Calculated properties

| Crystal | Symmetry | Case | Functional | Remark | Result | expt. |
|---|---|---|---|---|---|---|
| InGa2Si | Pmmm | - | r²SCAN | - | intraband plasma frequency ω_p (isotropic average) 9.487 eV; orientationally averaged ρλ figure of merit 7.665 10⁻¹⁶ Ω m² | - |
| CoAsTe | Pmn21 | - | PBEsol | doubtful: two programs disagree under PBEsol | intraband plasma frequency ω_p (isotropic average) 2.255 eV | - |
| rhombohedral Ti₂GeC | R3̄m | - | r²SCAN | - | intraband plasma frequency ω_p (isotropic average) 4.527 eV; unscreened plasma energy in the basal plane 4.869 eV; free-carrier plasma energy in the c direction 3.750 eV; orientationally averaged ρλ figure of merit 11.82 10⁻¹⁶ Ω m²; basal-plane ρλ 10.65 10⁻¹⁶ Ω m²; ρλ along the c-axis 15.16 10⁻¹⁶ Ω m² | - |
| trigonal BaSrZn₂SiGa | P3m1 | - | PBEsol | doubtful | intraband plasma frequency ω_p (isotropic average) 3.513 eV; unscreened plasma energy in the basal plane 4.229 eV; free-carrier plasma energy in the c direction 1.122 eV; ρλ along the c-axis 68.96 10⁻¹⁶ Ω m² | - |
| WC-type NbN | - | +4.5% shear, axes [112̄0] and [11̄00] | OFR2 | doubtful | intraband plasma frequency ω_p (isotropic average) 1.739 eV | NbN (Fm-3m): plasma energy 8.89 eV (film, Drude-Lorentz fit to a published dielectric function) |
| hexagonal YIr | P6₃/mmc | - | r²SCAN | doubtful: two programs disagree under PBEsol | intraband plasma frequency ω_p (isotropic average) 4.755 eV | - |
| CuAl5 | P4/mmm | - | PBEsol | - | intraband plasma frequency ω_p (isotropic average) 9.976 eV; unscreened plasma energy in the basal plane 10.36 eV; free-carrier plasma energy in the c direction 9.151 eV; orientationally averaged ρλ figure of merit 6.388 10⁻¹⁶ Ω m²; basal-plane ρλ 6.043 10⁻¹⁶ Ω m²; ρλ along the c-axis 7.213 10⁻¹⁶ Ω m² | - |
| hexagonal MgIn₂ | P6̄2m | - | r²SCAN | - | intraband plasma frequency ω_p (isotropic average) 8.544 eV; unscreened plasma energy in the basal plane 8.618 eV; free-carrier plasma energy in the c direction 8.394 eV; orientationally averaged ρλ figure of merit 8.887 10⁻¹⁶ Ω m²; basal-plane ρλ 8.852 10⁻¹⁶ Ω m²; ρλ along the c-axis 8.958 10⁻¹⁶ Ω m² | - |
| orthorhombic SrZn₂ | Imma | lattice parameters set to SrAl₂ values | r²SCAN | doubtful | intraband plasma frequency ω_p (isotropic average) 3.600 eV | - |
| rhombohedral AuPd₂Sn₂Sb | R3̄m | lattice parameters set to AuIn₂Sn₂Sb values | PBEsol | - | intraband plasma frequency ω_p (isotropic average) 4.981 eV; unscreened plasma energy in the basal plane 5.369 eV; free-carrier plasma energy in the c direction 4.096 eV; orientationally averaged ρλ figure of merit 14.07 10⁻¹⁶ Ω m²; basal-plane ρλ 12.82 10⁻¹⁶ Ω m²; ρλ along the c-axis 17.50 10⁻¹⁶ Ω m² | - |
| cubic CaZnGe | F4̄3m | - | PBEsol | doubtful | intraband plasma frequency ω_p (isotropic average) 1.877 eV | - |
| hexagonal TiPdSi | P6̄m2 | lattice parameters set to ScPdSi values | PBEsol | doubtful: this method may have relaxed the cell to another structure than the given one | intraband plasma frequency ω_p (isotropic average) 3.469 eV; unscreened plasma energy in the basal plane 2.861 eV; free-carrier plasma energy in the c direction 4.441 eV; orientationally averaged ρλ figure of merit 15.14 10⁻¹⁶ Ω m²; basal-plane ρλ 20.79 10⁻¹⁶ Ω m²; ρλ along the c-axis 9.803 10⁻¹⁶ Ω m² | - |
| ScZrTe | P4/nmm | - | PBEsol | - | intraband plasma frequency ω_p (isotropic average) 3.705 eV; unscreened plasma energy in the basal plane 4.221 eV; free-carrier plasma energy in the c direction 2.354 eV; orientationally averaged ρλ figure of merit 16.36 10⁻¹⁶ Ω m²; basal-plane ρλ 13.69 10⁻¹⁶ Ω m²; ρλ along the c-axis 26.81 10⁻¹⁶ Ω m² | - |
| Sc3MgO | Pm-3m | - | PBEsol | - | intraband plasma frequency ω_p (isotropic average) 2.852 eV; orientationally averaged ρλ figure of merit 20.25 10⁻¹⁶ Ω m²; ν (Hill average) 0.207; longitudinal wave speed c_L in a polycrystal 7.361 km s⁻¹; v_t (polycrystal) 4.475 km s⁻¹; Debye temperature derived from elastic moduli 566.6 K | - |
| rhombohedral LaCuGe₂ | R3̄m | - | r²SCAN | doubtful | intraband plasma frequency ω_p (isotropic average) 2.884 eV; unscreened plasma energy in the basal plane 3.159 eV; free-carrier plasma energy in the c direction 2.236 eV | - |
| tetragonal LaNiGa | P4/nmm | - | PBEsol | - | intraband plasma frequency ω_p (isotropic average) 3.488 eV; unscreened plasma energy in the basal plane 3.539 eV; free-carrier plasma energy in the c direction 3.384 eV; orientationally averaged ρλ figure of merit 17.52 10⁻¹⁶ Ω m²; basal-plane ρλ 16.09 10⁻¹⁶ Ω m²; ρλ along the c-axis 21.28 10⁻¹⁶ Ω m² | - |
| tetragonal Ni₂Si | P4/nmm | - | r²SCAN | - | intraband plasma frequency ω_p (isotropic average) 3.318 eV; unscreened plasma energy in the basal plane 3.441 eV; free-carrier plasma energy in the c direction 3.056 eV; orientationally averaged ρλ figure of merit 25.00 10⁻¹⁶ Ω m²; basal-plane ρλ 22.69 10⁻¹⁶ Ω m²; ρλ along the c-axis 31.41 10⁻¹⁶ Ω m² | Ni2Si (Pnma): plasma energy 2.4 eV (optical) |
| cubic Pt₃Cd | Pm3̄m | lattice parameters set to Pt₃In values | r²SCAN | - | intraband plasma frequency ω_p (isotropic average) 6.343 eV; orientationally averaged ρλ figure of merit 6.687 10⁻¹⁶ Ω m² | - |
| rhombohedral Ge₃C | R3m | -0.75% uniaxial deformation along [112̄0] | r²SCAN | - | intraband plasma frequency ω_p (isotropic average) 1.954 eV; orientationally averaged ρλ figure of merit 67.59 10⁻¹⁶ Ω m²; E(ε) − E(0) 0.443 meV/atom; applied uniaxial stress (σ > 0 for tension) -1.083 GPa | - |
| tetragonal Sr₂Cu | I4/mmm | - | r²SCAN | - | intraband plasma frequency ω_p (isotropic average) 4.130 eV; unscreened plasma energy in the basal plane 4.051 eV; free-carrier plasma energy in the c direction 4.285 eV; orientationally averaged ρλ figure of merit 15.91 10⁻¹⁶ Ω m²; basal-plane ρλ 15.37 10⁻¹⁶ Ω m²; ρλ along the c-axis 17.11 10⁻¹⁶ Ω m² | - |
| tetragonal WZn₂Ag | P4/mmm | - | PBEsol | - | intraband plasma frequency ω_p (isotropic average) 5.902 eV; unscreened plasma energy in the basal plane 6.222 eV; free-carrier plasma energy in the c direction 5.205 eV; orientationally averaged ρλ figure of merit 12.21 10⁻¹⁶ Ω m²; basal-plane ρλ 11.40 10⁻¹⁶ Ω m²; ρλ along the c-axis 14.22 10⁻¹⁶ Ω m² | - |
| hexagonal Cu₅Ag | P6̄m2 | - | PBEsol | - | intraband plasma frequency ω_p (isotropic average) 8.456 eV; unscreened plasma energy in the basal plane 8.527 eV; free-carrier plasma energy in the c direction 8.312 eV; orientationally averaged ρλ figure of merit 7.211 10⁻¹⁶ Ω m²; basal-plane ρλ 6.878 10⁻¹⁶ Ω m²; ρλ along the c-axis 7.984 10⁻¹⁶ Ω m² | - |
| Zr3Zn | Pm-3m | - | PBEsol | - | intraband plasma frequency ω_p (isotropic average) 3.887 eV; orientationally averaged ρλ figure of merit 13.64 10⁻¹⁶ Ω m²; ν (Hill average) 0.293; longitudinal wave speed c_L in a polycrystal 4.861 km s⁻¹; v_t (polycrystal) 2.629 km s⁻¹; Debye temperature derived from elastic moduli 323.4 K | - |
| tetragonal CuRh₂Zn | I4̄m2 | lattice parameters set to IrRh₂Zn values | PBEsol | doubtful | intraband plasma frequency ω_p (isotropic average) 3.462 eV; unscreened plasma energy in the basal plane 3.638 eV | - |
| tetragonal Mo₂PtNi | P4/mmm | - | r²SCAN+rVV10 | - | intraband plasma frequency ω_p (isotropic average) 5.639 eV; unscreened plasma energy in the basal plane 5.669 eV; free-carrier plasma energy in the c direction 5.581 eV; orientationally averaged ρλ figure of merit 8.565 10⁻¹⁶ Ω m²; basal-plane ρλ 8.709 10⁻¹⁶ Ω m²; ρλ along the c-axis 8.289 10⁻¹⁶ Ω m² | - |
| tetragonal Mg₄ZnGa | P4/mmm | - | PBEsol | - | intraband plasma frequency ω_p (isotropic average) 8.253 eV; unscreened plasma energy in the basal plane 8.329 eV; free-carrier plasma energy in the c direction 8.099 eV; orientationally averaged ρλ figure of merit 9.006 10⁻¹⁶ Ω m²; basal-plane ρλ 8.967 10⁻¹⁶ Ω m²; ρλ along the c-axis 9.085 10⁻¹⁶ Ω m² | - |
| tetragonal ordered TiZrGe₀.₅Si₀.₅ | P4mm | - | PBEsol | - | intraband plasma frequency ω_p (isotropic average) 3.543 eV; unscreened plasma energy in the basal plane 3.624 eV; free-carrier plasma energy in the c direction 3.374 eV; orientationally averaged ρλ figure of merit 15.71 10⁻¹⁶ Ω m²; basal-plane ρλ 15.48 10⁻¹⁶ Ω m²; ρλ along the c-axis 16.19 10⁻¹⁶ Ω m² | - |
| orthorhombic LaTiC | Pmmn | lattice parameters set to LaScC values | PBEsol | doubtful | intraband plasma frequency ω_p (isotropic average) 2.841 eV | - |
| cubic TiNi₄Ga | F4̄3m | - | PBEsol | - | intraband plasma frequency ω_p (isotropic average) 3.002 eV; orientationally averaged ρλ figure of merit 13.76 10⁻¹⁶ Ω m²; ν (Hill average) 0.319; longitudinal wave speed c_L in a polycrystal 6.109 km s⁻¹; v_t (polycrystal) 3.148 km s⁻¹; Debye temperature derived from elastic moduli 460.4 K | - |
| cubic Mg₂LaAg | F4̄3m | - | r²SCAN | doubtful | intraband plasma frequency ω_p (isotropic average) 2.390 eV | - |
| hexagonal SrPtZn | P6₃/mmc | lattice parameters set to BaPtZn values | r²SCAN | - | intraband plasma frequency ω_p (isotropic average) 4.965 eV; unscreened plasma energy in the basal plane 5.376 eV; free-carrier plasma energy in the c direction 4.018 eV; orientationally averaged ρλ figure of merit 17.02 10⁻¹⁶ Ω m²; basal-plane ρλ 14.96 10⁻¹⁶ Ω m²; ρλ along the c-axis 23.50 10⁻¹⁶ Ω m² | - |
| monoclinic Ru₂Pt | C2/c | - | r²SCAN | doubtful | intraband plasma frequency ω_p (isotropic average) 4.882 eV; orientationally averaged ρλ figure of merit 8.152 10⁻¹⁶ Ω m² | - |